With PET-OMat-S (machine-learned potential), we obtain for monoclinic HfO2 (space group #14) a V/N of 11.7 Å3/atom. When HfO2 (P21/c) is measured, the volume is 11.53 Å³/atom (diffraction).
Calculations on ordered In0.375Ga0.625P (space group #6) with PBEsol yield an orientationally averaged effective hole mass (harmonic average) of 0.218 m_e.
Calculations on W2MoGe3Si3 (space group #8) with PBE yield a V/N of 14.6 Å3/atom.
With PET-MAD-S 1.6 (machine-learned potential), we obtain for In2GaAl3N6 (space group #8) a K_0 of 180 GPa.
Calculations on GaAl2InN4 (space group #25) with vdW-DF-C09 yield a calculated lowest direct bandgap of 0.541 eV.
Calculations on ordered Mg0.5Zn0.5O (space group #156) (+2% biaxial strain in the (0001) plane, other dimensions held) with PBEsol yield a mean nearest-neighbour distance of 2.002 Å, a minimum distance from O to its nearest neighbors of 1.992 Å and a maximum distance from O to its first-shell neighbors of 2.017 Å.
With PBEsol, we obtain for CuCrO2 (space group #12) (+0.5% biaxial strain in the (001) plane) an a-axis lattice constant of 4.955 Å, a lattice constant b of 2.973 Å, a lattice parameter c of 5.948 Å, a calculated density of 5.795 g/cm3, a mean nearest-neighbour distance of 1.872 Å and a minimum distance from Cr to its nearest neighbors of 1.974 Å.
With PBE, we obtain for NaCuCl2 (space group #123) a wavenumber of the lowest-lying optical phonon at the Brillouin zone centre (negative if imaginary) of -94.61 1/cm.
Calculations on MnZnS2 (space group #8) with PW91 yield a total magnetic moment per atom of 0.00 μ_B/atom.
Calculations on Ga2AlAs3 (space group #156) with HSE06@PBE yield a calculated band gap E_g of 1.64 eV.
With PBEsol, we obtain for In4Al2P3Sb3 (space group P3m1) (+1.5% uniaxial strain along [0001]) a V/N of 28.3 Å3/atom.
With PBEsol, we obtain for Ge9Si7 (space group Pm) (+1.2% biaxial strain in the (100) plane) a V/N of 22.0 Å3/atom.
Calculations on TiSi2O6 (space group #21) (C222 order with 33% unlike pairs) with PBE yield a calculated density of 2.310 g/cm3, a mean nearest-neighbour distance of 1.676 Å, an a-axis lattice constant of 5.303 Å, a lattice constant b of 9.155 Å and a lattice parameter c of 11.85 Å.
With rev-vdW-DF2, we obtain for Cr2PtSe2Te4 (space group P3m1) a V/N of 23.8 Å3/atom.
With PBE+D3(BJ), we obtain for SbVAs2F2 (space group #187) an E_form of -0.73 eV/atom.
Calculations on Zr2TiGeO8 (space group #8) (-1.2% biaxial strain in the (010) plane) with SevenNet-0 (machine-learned potential) yield a V/N of 13.5 Å3/atom.